Calculated properties

- ordered Hf0.5Ti2.5Ga2 (P4/m): SCAN (remark: doubtful: it includes the strain energy of another functional's geometry) formation energy from the elements -0.49 eV atom⁻¹
- mercury chloride HgCl2 (Fm-3m): r2SCAN+D3(BJ) atomic volume 23.8 Å3/atom; vs observed: HgCl2 (Pnma): volume = 27.37 Å³/atom (diffraction)